When the Cu5Ni (11-20) surface (space group P-3m1) (3.8 Å film) is calculated with r²SCAN+rVV10, the spin polarisation in the vicinity of the Fermi level is -26.24 % and the largest atomic spin magnetic moment is 0.731 μ_B.
When a Sb-on-Ge substitution (Sb_Ge) (site 3 of 4) in CGe4 (space group R-3m) (1 in 24) is calculated with GGA-PBEsol, the a-axis length is 3.746 Å, the unit cell dimension c is 45.99 Å, the average nearest-neighbor distance at the 4-coordinate dopant site is 2.560 Å and the volumetric strain based on volume per atom is 1.590 %.
We ran HSE on the (10-11) surface of Ta12Cr (space group R-3m) (9.2 Å film) and found that its workfunction is 4.15 eV.
We ran HSE on Ir substituting for Sn in Sr2SnO4 (space group P42/ncm) (1 in 4) and found that its calculated widest gap in the density of states around E_F is 1.621 eV, its calculated E_LUMO − E_HOMO is 1.621 eV, its M_tot per cell is 1 μ_B and its largest atomic spin magnetic moment is 0.575 μ_B. When undoped Sr2SnO4 (Cmce) is measured, the optical gap is 4.6 eV (roughly, at an unstated temperature, by optical absorption).
When CoFe2MnNi6 (space group P21/m) is calculated with GGA-PBEsol, the electronic density of states near the Fermi level (within about 0.4 eV) is 0.936 states/eV per atom, the spin polarisation in the vicinity of the Fermi level is -31.36 %, the largest atomic spin magnetic moment is 3.106 μ_B and the mixing enthalpy with respect to P21/m MnFe3Ni6 and P21/m MnCo3Ni6 is -11.88 meV/atom.
When the PbSn5Te6 (010) surface (space group C2/m) (20.1 Å film) is calculated with HSEsol, the E_vac − E_VBM is 4.65 eV.
We ran DFT-LDA on a 2D sheet of Bi5S3SbTe6 (remark: doubtful) and found that its CBM depth below vacuum is 4.79 eV.
When the Ag2Ca3 (101) surface (space group P4/mbm) (11.4 Å film) is calculated with DFT-LDA (remark: doubtful: it includes the strain energy of another functional's geometry), the γ_surf is 0.81 J/m².